{"compound": "hexagonal Ga1 In1 O7 Zn4", "space_group": "P63/mmc", "method": "SevenNet-l3i5 (machine-learned potential)", "V/N [Å^3/atom]": 12}
{"compound": "rhombohedral ordered Mg0.4Cd0.6Te", "space_group": "R3m", "system": "uniaxial strain ε = +1% along [0001]", "method": "PET-MAD-S 1.6 (machine-learned potential)", "V/N [Å^3/atom]": 35}
{"compound": "cubic ZrC", "experiment": "volume 12.98 Å³/atom (298 K, diffraction)", "method": "GGA-PBE", "V/N [Å^3/atom]": 13}
{"compound": "FeVO4", "space_group": "Cmcm", "experiment": "volume 11.86 Å³/atom (diffraction)", "method": "GGA-PBE", "remark": "not the ground state", "V/N [Å^3/atom]": 12}
{"compound": "monoclinic C1 Ge2 Si3", "space_group": "Cm", "method": "GGA-PBEsol", "V/N [Å^3/atom]": 17}
{"compound": "rhombohedral ordered Sn0.5Ge0.5", "space_group": "R-3m", "method": "GGA-PBE", "V/N [Å^3/atom]": 30}
{"compound": "orthorhombic O4 Ti1 V1", "space_group": "Cmmm", "system": "uniaxial strain ε = -1% along [010]", "method": "GGA-PBE", "V/N [Å^3/atom]": 10}
{"compound": "cubic ordered Sn0.75Ge0.25Te", "space_group": "Pm-3m", "method": "PET-OMat-S (machine-learned potential)", "V/N [Å^3/atom]": 32}
{"compound": "hexagonal Pb1 S2 Zn1", "space_group": "P-6m2", "method": "MACE-MPA-0 (machine-learned potential)", "V/N [Å^3/atom]": 28}
{"compound": "tetragonal Pb1 S6 Sr1 Ti2", "space_group": "P4/mmm", "method": "PET-MAD-S 1.6 (machine-learned potential)", "V/N [Å^3/atom]": 22}
{"compound": "trigonal C6 Ge1 Si5", "space_group": "P3m1", "method": "GGA-PBEsol", "V/N [Å^3/atom]": 11}
{"compound": "orthorhombic ordered Sn0.25Si0.25Ge0.5", "space_group": "Pmm2", "system": "(010) in-plane biaxial strain of -3%", "method": "PET-OMAD-S (machine-learned potential)", "V/N [Å^3/atom]": 24}
{"compound": "trigonal Al1 La1 Te3", "space_group": "P3m1", "method": "MACE-MPA-0+D3(BJ) (machine-learned potential)", "V/N [Å^3/atom]": 35}
{"compound": "orthorhombic Pb3 S4 Sn1", "space_group": "Cmmm", "method": "GGA-PBE", "V/N [Å^3/atom]": 27}
{"compound": "cubic Al1 O6 Sb1 Sr2", "space_group": "Fm-3m", "method": "PBE+D4", "V/N [Å^3/atom]": 12}
{"compound": "tetragonal Au5 Pd3", "space_group": "I4/mmm", "method": "PET-OMat-S (machine-learned potential)", "V/N [Å^3/atom]": 17}
{"compound": "cubic Mo3 Pt1", "space_group": "Pm-3m", "experiment": "Mo3 Pt1 (Pm-3n): volume 15.50 Å³/atom (diffraction)", "method": "GGA-PBE", "V/N [Å^3/atom]": 16}
{"compound": "cubic perovskite CaMoO3", "space_group": "Pm-3m", "system": "at 3 GPa", "experiment": "CaMoO3 (Pnma) at ambient pressure: volume 11.84 Å³/atom (diffraction)", "method": "GGA-PBEsol", "V/N [Å^3/atom]": 12}
{"compound": "TlGaSSe", "space_group": "P3m1", "system": "+0.75% biaxial strain in the (0001) plane", "method": "PET-OMAD-S+D3(BJ) (machine-learned potential)", "V/N [Å^3/atom]": 25}
{"compound": "Ta3NbC4", "space_group": "C2/m", "system": "+1.6% uniaxial strain along [010]", "method": "GGA-PBEsol", "V/N [Å^3/atom]": 11}
{"compound": "tetragonal Ga1 O3 Sc1", "space_group": "I4/mcm", "method": "SevenNet-l3i5 (machine-learned potential)", "V/N [Å^3/atom]": 11}
{"compound": "Li3Hg", "space_group": "Fm-3m", "experiment": "volume 17.65 Å³/atom (diffraction)", "method": "GGA-PBEsol", "V/N [Å^3/atom]": 17}
{"compound": "tetragonal ordered Hf0.75Zr0.25O2", "space_group": "P-42m", "system": "uniaxial strain ε = -1% along [001]", "method": "GGA-PBEsol", "V/N [Å^3/atom]": 11}
{"compound": "orthorhombic Sn2 Y1", "space_group": "Cmce", "method": "SevenNet-0 (machine-learned potential)", "V/N [Å^3/atom]": 27}
{"compound": "Ba2ZrTiO6", "space_group": "Pmm2", "system": "+1% biaxial strain in the (001) plane", "method": "WC", "V/N [Å^3/atom]": 14}
{"compound": "Al4TeSe2S", "space_group": "P3m1", "system": "-0.8% uniaxial strain along [1-100]", "method": "SevenNet-l3i5+D3(BJ) (machine-learned potential)", "V/N [Å^3/atom]": 26}
{"compound": "monoclinic Bi4 Mg4 Sr1 Yb1", "space_group": "C2/m", "method": "GGA-PBEsol", "V/N [Å^3/atom]": 30}
{"compound": "hexagonal Cu2 Ni1 Te3", "space_group": "P-6m2", "method": "SevenNet-0 (machine-learned potential)", "V/N [Å^3/atom]": 25}
{"compound": "alpha-quartz-type AlPO4", "experiment": "volume 12.89 Å³/atom (diffraction)", "method": "PET-OMat-S (machine-learned potential)", "V/N [Å^3/atom]": 14}
{"compound": "V2WNb2C5", "space_group": "R-3m", "method": "rev-vdW-DF2", "V/N [Å^3/atom]": 10}
{"compound": "monoclinic Ag1 Ir1 Ru2", "space_group": "C2/m", "method": "GGA-PBEsol", "V/N [Å^3/atom]": 14}
{"compound": "hexagonal ordered W0.25Mo0.75N", "space_group": "P63mc", "system": "P = 7.5 GPa", "method": "GGA-PBEsol", "V/N [Å^3/atom]": 10}